Computed values

Q: What does DFT (PBEsol) give for TaNbO5 [Pm] (+1% uniaxial strain along [001])?
A: The maximum distance from O to its first-shell neighbors is 2.163 Å and the mean lateral strain ε_lat is -0.441 %.

Q: What does PBE+D3(BJ) give for ReSeTe [R3m]?
A: The electronic density of states at the Fermi level N(E_F) is 0.815 states/eV per atom and the average v_F is 3.389 10⁵ m/s.

Task: estimate the DFT-LDA result for Ta2NbN3 [Ima2].
Answer: theoretical energy gap 0.00 eV

Q: What does PET-OMat-S (machine-learned potential) give for ordered Hf0.5Ti0.5O2 [C2/m]?
A: The V/N is 13.0 Å3/atom.

Q: What does HSE06@PBE give for Ba2BiTaO6 [Pmm2] (+3% uniaxial strain along [001])?
A: The theoretical min. direct gap is 3.422 eV.
In the lab, Ba2BiTaO6 (R-3) shows a band gap of 3.2 eV (film, 40 nm, optical absorption).

Q: What does DFT (PBEsol) give for MnFe2Co4Ni5 [Pmmm]?
A: The formation energy from the elements is -0.03 eV atom⁻¹.

Task: estimate the MS2 result for Ge5O6 [P21/c].
Answer: CBM effective mass 0.51 m0

Q: What does DFT-LDA give for ordered Ga0.5Al0.5N [P3m1]?
A: The theoretical min. direct gap is 3.019 eV.